Computed values

With LDA, we obtain for GeBi2Te4 (R-3m) a calculated direct gap E_g,dir of 0.490 eV. As measured, GeBi2Te4 (R-3m) has a band gap of 0.2 eV.